Computed values

We ran PET-MAD-S 1.6 (machine-learned potential) on VGe2Sb (R3m) and found that its isotropic shear modulus μ (Hill approximation) is 22.90 GPa, its aggregate Young's modulus Y (VRH) is 60.22 GPa, its stiffness matrix element C11 is 92.91 GPa, its stiffness matrix element C12 is 30.87 GPa, its stiffness matrix element C13 is 39.13 GPa and its stiffness matrix element C33 is 84.38 GPa.
We ran SevenNet-0 (machine-learned potential) on LuAsS₄ (I4₁/amd) and found that its isotropic shear modulus μ (Hill approximation) is 15.76 GPa, its aggregate Young's modulus Y (VRH) is 41.95 GPa, its stiffness matrix element C11 is 53.00 GPa, its stiffness matrix element C12 is 15.88 GPa, its stiffness matrix element C13 is 39.39 GPa and its stiffness matrix element C33 is 140.8 GPa.
When Y2Fe3CoB4 (C222) is calculated with MACE-MPA-0 (machine-learned potential), the isotropic shear modulus μ (Hill approximation) is 89.52 GPa, the aggregate Young's modulus Y (VRH) is 222.3 GPa, the highest phonon frequency at q = 0 for the cell used in the calculation is 532.7 cm^-1, the energy relative to the composition-weighted average of YCo₂B₂ and YFe₂B₂ in their I4/mmm forms is -5.793 meV per atom, the polycrystalline Poisson's ratio ν (Hill average) is 0.242 and the aggregate compressional wave velocity VP is 6.588 km s⁻¹.
We ran SevenNet-0 (machine-learned potential) on Rb2FCl (P4/mbm) and found that its isotropic shear modulus μ (Hill approximation) is 4.67 GPa, its aggregate Young's modulus Y (VRH) is 12.70 GPa, its stiffness matrix element C11 is 30.95 GPa, its stiffness matrix element C12 is 6.10 GPa, its stiffness matrix element C13 is 4.49 GPa and its stiffness matrix element C33 is 44.07 GPa.
We ran PET-OMat-S (machine-learned potential) on NiPtGeSi (Pmn2₁) and found that its isotropic shear modulus μ (Hill approximation) is 51.45 GPa and its aggregate Young's modulus Y (VRH) is 138.2 GPa.
When Rh₃Ru₇ (P6̄m2) is calculated with PET-OMAD-S (machine-learned potential), the isotropic shear modulus μ (Hill approximation) is 172.1 GPa, the aggregate Young's modulus Y (VRH) is 437.2 GPa, the stiffness matrix element C11 is 560.9 GPa, the stiffness matrix element C12 is 175.6 GPa, the stiffness matrix element C13 is 199.4 GPa and the stiffness matrix element C33 is 581.5 GPa.
When ScInO₃ (R3c) is calculated with DFT-r2SCAN, the isotropic shear modulus μ (Hill approximation) is 76.14 GPa, the aggregate Young's modulus Y (VRH) is 200.5 GPa, the stiffness matrix element C11 is 308.5 GPa, the stiffness matrix element C12 is 157.2 GPa, the stiffness matrix element C13 is 121.4 GPa and the stiffness matrix element C33 is 244.6 GPa.
When NbTa₂Ge₆ (C222) is calculated with PET-MAD-S 1.6 (machine-learned potential), the isotropic shear modulus μ (Hill approximation) is 115.6 GPa, the aggregate Young's modulus Y (VRH) is 271.9 GPa, the highest phonon frequency at q = 0 for the cell used in the calculation is 252.3 cm^-1 and the energy relative to the composition-weighted average of TaGe₂ and NbGe₂ in their P6222 forms is -0.584 meV per atom.
When SnZrGe₄Si₂O₁₆ (Cm) is calculated with MACE-MPA-0+D3(BJ) (machine-learned potential), the isotropic shear modulus μ (Hill approximation) is 126.7 GPa, the aggregate Young's modulus Y (VRH) is 318.8 GPa, the highest phonon frequency at q = 0 for the cell used in the calculation is 849.1 cm^-1, the energy relative to the composition-weighted average of SnGe₂SiO₈ and ZrGe₂SiO₈ in their Pm forms is 7.113 meV per atom, the polycrystalline Poisson's ratio ν (Hill average) is 0.258 and the aggregate compressional wave velocity VP is 8.257 km s⁻¹.
When ordered Sn₀.₃Si₀.₂Ge₀.₅ (R3m) is calculated with PET-MAD-S 1.6 (machine-learned potential), the isotropic shear modulus μ (Hill approximation) is 31.04 GPa, the aggregate Young's modulus Y (VRH) is 78.76 GPa, the stiffness matrix element C11 is 102.1 GPa, the stiffness matrix element C12 is 37.56 GPa, the stiffness matrix element C13 is 29.98 GPa and the stiffness matrix element C33 is 111.8 GPa.
When ordered Mg₀.₁₂₅Cd₀.₈₇₅S₀.₅Te₀.₂₅Se₀.₂₅ (Pm) is calculated with PET-MAD-S 1.6+D3(BJ) (machine-learned potential), the isotropic shear modulus μ (Hill approximation) is 15.15 GPa, the aggregate Young's modulus Y (VRH) is 41.40 GPa, the highest phonon frequency at q = 0 for the cell used in the calculation is 329.0 cm^-1, the energy relative to the composition-weighted average of Cd₄S₂TeSe and Mg₄S₂TeSe in their Pm forms is -1.319 meV per atom, the polycrystalline Poisson's ratio ν (Hill average) is 0.366 and the aggregate compressional wave velocity VP is 3.761 km s⁻¹.
When ordered Zn₀.₈₇₅Cd₀.₁₂₅S₀.₂₅Se₀.₂₅Te₀.₅ (Pm) is calculated with Stillinger-Weber (force field), the isotropic shear modulus μ (Hill approximation) is 32.13 GPa, the aggregate Young's modulus Y (VRH) is 84.80 GPa, the highest phonon frequency at q = 0 for the cell used in the calculation is 408.8 cm^-1, the energy relative to the composition-weighted average of Cd₄SSeTe₂ and Zn₄SSeTe₂ in their R3m forms is -0.333 meV per atom, the polycrystalline Poisson's ratio ν (Hill average) is 0.320 and the aggregate compressional wave velocity VP is 4.772 km s⁻¹.
We ran MACE-MPA-0+D3(BJ) (machine-learned potential) on ordered WSe₁.₂₅Te₀.₇₅ (P3m1) and found that its isotropic shear modulus μ (Hill approximation) is 32.01 GPa, its aggregate Young's modulus Y (VRH) is 80.92 GPa, its stiffness matrix element C11 is 151.1 GPa, its stiffness matrix element C12 is 30.11 GPa, its stiffness matrix element C13 is 22.78 GPa and its stiffness matrix element C33 is 82.76 GPa.
We ran MACE-MPA-0 (machine-learned potential) on AgPd₂Ti (Pmmn) and found that its isotropic shear modulus μ (Hill approximation) is 48.11 GPa and its aggregate Young's modulus Y (VRH) is 130.2 GPa.
We ran PET-OMat-S (machine-learned potential) on ordered In₀.₂Al₀.₆Ga₀.₂Sb (Pm) and found that its isotropic shear modulus μ (Hill approximation) is 24.87 GPa, its aggregate Young's modulus Y (VRH) is 62.72 GPa, its highest phonon frequency at q = 0 for the cell used in the calculation is 312.3 cm^-1, its energy relative to the composition-weighted average of InGa₄Sb₅ and InAl₄Sb₅ in their R3m forms is 0.726 meV per atom, its polycrystalline Poisson's ratio ν (Hill average) is 0.261 and its Vickers hardness (empirical model) is 3.755 GPa.
We ran DFT-PBEsol on ordered Al₀.₅In₀.₅N (P4̄m2) and found that its isotropic shear modulus μ (Hill approximation) is 78.37 GPa, its aggregate Young's modulus Y (VRH) is 203.2 GPa, its energy relative to the composition-weighted average of InN and AlN in their F4̄3m forms is 52.70 meV per atom, its polycrystalline Poisson's ratio ν (Hill average) is 0.296, its aggregate compressional wave velocity VP is 6.999 km s⁻¹ and its transverse sound velocity vt of the polycrystalline aggregate is 3.767 km s⁻¹.
When cubic BaSnO3 (Pm-3m) is calculated with DFT-PBEsol, the isotropic shear modulus μ (Hill approximation) is 97.06 GPa, the aggregate Young's modulus Y (VRH) is 239.9 GPa, the stiffness matrix element C11 is 285.0 GPa, the stiffness matrix element C12 is 84.88 GPa, the stiffness matrix element C44 is 95.12 GPa and the polycrystalline Poisson's ratio ν (Hill average) is 0.236. Measurements on it find a shear modulus of 99.9 GPa (cubic, ceramic), a Young's modulus of 244 GPa (powder, ultrasonic pulse-echo) and a Poisson's ratio of 0.221 (polycrystal, 95% dense, ultrasonic pulse-echo).
We ran PET-OMat-S (machine-learned potential) on Si₄Ge₃C (P4̄3m) and found that its isotropic shear modulus μ (Hill approximation) is 50.49 GPa, its aggregate Young's modulus Y (VRH) is 127.8 GPa, its energy relative to the composition-weighted average of SiGe and SiC in their F4̄3m forms is 251.9 meV per atom, its polycrystalline Poisson's ratio ν (Hill average) is 0.266, its Vickers hardness (empirical model) is 7.625 GPa and its aggregate compressional wave velocity VP is 6.412 km s⁻¹.
When CsK2Cl3 (C2/m) is calculated with DFT (LDA), the isotropic shear modulus μ (Hill approximation) is 14.03 GPa, the aggregate Young's modulus Y (VRH) is 35.76 GPa, the highest phonon frequency at q = 0 for the cell used in the calculation is 174.5 cm^-1, the polycrystalline Poisson's ratio ν (Hill average) is 0.274, the aggregate compressional wave velocity VP is 3.729 km s⁻¹ and the transverse sound velocity vt of the polycrystalline aggregate is 2.080 km s⁻¹.
When FeMoCsP₂ (I4̄m2) is calculated with PET-OMat-S (machine-learned potential), the isotropic shear modulus μ (Hill approximation) is 14.30 GPa, the aggregate Young's modulus Y (VRH) is 37.93 GPa, the stiffness matrix element C11 is 46.43 GPa, the stiffness matrix element C12 is 40.54 GPa, the stiffness matrix element C13 is 24.84 GPa and the stiffness matrix element C33 is 53.90 GPa.
When ZrC (P63/mmc) is calculated with DFT-PBEsol, the isotropic shear modulus μ (Hill approximation) is 142.4 GPa, the aggregate Young's modulus Y (VRH) is 355.2 GPa, the stiffness matrix element C11 is 411.6 GPa, the stiffness matrix element C12 is 127.5 GPa, the stiffness matrix element C13 is 170.5 GPa and the stiffness matrix element C33 is 347.8 GPa. As measured, ZrC (Fm-3m) has a Young's modulus of 390 GPa (293 K). As measured, ZrC (cubic, Fm-3m) has a shear modulus of 170 GPa (293 K, polycrystal average from single-crystal data).
When Al₂In₃N₂As₃ (Cm) is calculated with MACE-MPA-0 (machine-learned potential), the isotropic shear modulus μ (Hill approximation) is 26.96 GPa and the aggregate Young's modulus Y (VRH) is 72.50 GPa.
We ran MACE-MPA-0 (machine-learned potential) on ordered Sn₀.₂₅Ge₀.₂₅Si₀.₅O₂ (C2) and found that its isotropic shear modulus μ (Hill approximation) is 24.59 GPa, its aggregate Young's modulus Y (VRH) is 50.40 GPa, its highest phonon frequency at q = 0 for the cell used in the calculation is 1042 cm^-1 and its energy relative to the composition-weighted average of SnSiO₄ and GeSiO₄ in their C2221 forms is -0.806 meV per atom.
When ordered Al₀.₅Ga₁.₅BP₃ (Pm) is calculated with SevenNet-0+D3(BJ) (machine-learned potential), the isotropic shear modulus μ (Hill approximation) is 34.24 GPa, the aggregate Young's modulus Y (VRH) is 91.63 GPa, the highest phonon frequency at q = 0 for the cell used in the calculation is 575.0 cm^-1, the energy relative to the composition-weighted average of Ga₂BP₃ and Al₂BP₃ in their Pm forms is 3.681 meV per atom, the polycrystalline Poisson's ratio ν (Hill average) is 0.338 and the Vickers hardness (empirical model) is 5.170 GPa.